First-principles data

Q: What does DFT (PBEsol) give for orthorhombic Ca₂PdO₃ (space group Immm, no. 71)?
A: The density ρ is 5.020 g/cm^3, the avg. NN distance r_NN is 2.072 Å, the a-axis length is 3.271 Å, the cell length b is 3.898 Å, the lattice constant c is 12.17 Å and the average distance from the Ca site to its 7 nearest neighbors is 2.479 Å.

Task: estimate the PET-MAD-S 1.6 (machine-learned potential) result for rock-salt SrS (space group Fm-3m) (+3.6% biaxial strain in the (001) plane).
Answer: volume per atom 29.3 A^3/atom
When unstrained SrS (Fm-3m) is measured, the volume is 27.27 Å³/atom (diffraction).

Q: What does hybrid DFT (HSE06) give for 2H-Si (+0.8% [112̄0] uniaxial strain)?
A: The calculated E_g^dir is 1.615 eV.
In the lab, unstrained Si (diamond, Fd-3m) shows a smallest direct gap of 3.4 eV (approximate).

Q: What does DFT (PBE) give for ScAs (space group Fm-3m) (on the lattice of ScSb)?
A: The DOS near E_F (about ±0.2 eV) is 0.135 states/eV per atom, the Drude plasma energy ħω_p averaged over directions is 1.929 eV and the ρ_0λ averaged over transport directions is 72.71 10⁻¹⁶ Ω m².

Q: What does DFT (PBEsol) give for anti-CdCl2-type Cs₂O (1.5 GPa)?
A: The θ_D^el is 131.7 K.

Q: What does PET-MAD-S 1.6 (machine-learned potential) give for α-Ta ((001) plane strained biaxially by -1.5%)?
A: The volume per atom is 18.0 A^3/atom.
Measurements on unstrained Ta (Im-3m) find a volume of 18.06 Å³/atom (diffraction).

Q: What does PET-OMAD-S (machine-learned potential) give for hexagonal BeTaSi (space group P6₃/mmc, no. 194) (remark: without LO-TO splitting)?
A: The highest Γ-point phonon frequency is 735 cm^-1.

Task: estimate the DFT-LDA result for ScGa2AlN4 (space group Cmmm).
Answer: calculated E_g^dir 0.520 eV

Q: What does DFT-LDA give for cubic Cu₃Sb (space group Fm3̄m, no. 225)?
A: The DOS near E_F (about ±0.2 eV) is 0.314 states/eV per atom and the average band velocity magnitude at E_F is 6.642 10⁵ m/s.

Task: estimate the DFT (PBEsol) result for AlBNP (space group P3m1) (at 2 GPa).
Answer: volumetric strain -1.129 %

Task: estimate the DFT (PBEsol) result for cubic Sc₃BSn (space group Pm3̄m, no. 221).
Answer: polycrystalline longitudinal elastic wave velocity v_l 6.433 km/s, speed of sound (shear waves, polycrystal) 4.029 km/s and θ_D^el 490.6 K

Task: estimate the DFT (PBE) result for rhombohedral ScTi₂B₆ (space group R3̄m, no. 166).
Answer: formation energy -0.98 eV per atom

Q: What does LDA (VWN) give for L12 LaPd₃?
A: The DOS near E_F (about ±0.4 eV) is 0.313 states/eV per atom.

Task: estimate the DFT-LDA result for AuCu3-type YIn₃ (space group Pm3̄m, no. 221) ((001) plane strained biaxially by +1%).
Answer: volume per atom 23.3 A^3/atom
In experiments on unstrained YIn3 (Pm-3m), the volume is 24.33 Å³/atom (diffraction).

Task: estimate the DFT (PBEsol) result for tetragonal IrO₂ (space group P4₂/mnm, no. 136) ((001) plane strained biaxially by +1.2%).
Answer: phonon resistivity ρ_ph perpendicular to c at T = 300 K 7.478 μΩ-cm, phonon contribution to the c-axis resistivity at 300 K 12.62 μΩ-cm, electron-phonon coupling constant λ 0.162 and electronic MFP λ_e (T = 300 K) 15.17 nm
Experiment gives unstrained IrO2 (rutile, P42/mnm) a resistivity of 28 μΩ cm (single crystal, in the basal plane, 300 K, resistivity) and a resistivity of 49 μΩ cm (single crystal, along c, 300 K, resistivity).

Task: estimate the GFN1-xTB (tight binding) result for α-Sn (2 GPa).
Answer: volume per atom 33.3 A^3/atom
Experiment gives Sn (Fd-3m) at ambient pressure a volume of 34.19 Å³/atom (diffraction).